Calculated properties

r2SCAN predicts that orthorhombic intermetallic Pd3Sn (space group Pmmn) has a volume of 16 Å³ per atom. As measured, Pd3Sn (Pm-3m) has a volume of 15.61 Å³/atom (diffraction).
r2SCAN+rVV10 predicts that Ba2ErCl7 (space group P21/c) has a volume of 27 Å³ per atom. Measurements on it find a volume of 27.70 Å³/atom (300 K, diffraction).
r2SCAN gives Na5HgS3 (space group C2/c) a volume of 24 Å³ per atom.
r2SCAN predicts that orthorhombic rubidium platinum uranium sulfide (Rb2Pt3US6) (space group Fmmm) has a volume of 25 Å³ per atom. When Rb2Pt3US6 (Fmmm) is measured, the volume is 24.43 Å³/atom (100 K, diffraction).